At the MACE-MPA-0 (machine-learned potential) level, GeO4Zr in R-3m shows a volume per atom of 10.4 Å³ per atom. Experimentally, GeO4Zr (I41/a) has a volume of 10.41 Å³/atom (diffraction).
According to PET-MAD-S 1.6 (machine-learned potential), NbSe2Te2Zr in P3m1 (remark: doubtful: it includes the strain energy of another functional's geometry) has a formation energy per atom of -1.00 eV/atom.
At the PBEsol level, ScTaO4 in Cmmm shows a transverse elastic wave velocity in the polycrystal of 3.748 km/s and a Debye characteristic temperature from elastic data of 546.8 K.
At the r²SCAN level, O12Tl6W in R-3 shows an onset energy of strong light absorption (abs. coeff. 10/μm) of 2.401 eV, a reflectance at 589 nm of 24.01 %, a real refractive index (589 nm) of 2.881, an optical extinction coefficient at a wavelength of 589 nm of 0.322, a real refractive index (193 nm) of 1.541 and an optical extinction coefficient at a wavelength of 193 nm of 0.935.
At the rVV10 level, C6H4BBrO2 in C2/c (-1.5% equibiaxial strain in (001)) shows a conduction-band effective mass of 1.40 m_0.
According to PBEsol, BaLaP2Pd2 in P-3m1 (-2.4% equibiaxial strain in (0001)) has a DOS within ~0.2 eV of E_F of 0.279 states/eV per atom, an elastic strain energy of 18.19 meV per atom and a mean in-plane normal stress in the tension-positive convention of -5.694 GPa.
According to r²SCAN, AuZn3 in Pmm2 (on the lattice of AuAg3) has a DOS within ~0.2 eV of E_F of 0.262 states/eV per atom.
According to rVV10, CSe2 in P42/mnm (at 1 GPa) (remark: without LO-TO splitting) has a maximum zone-center phonon frequency (no LO-TO splitting) of 1229 cm⁻¹.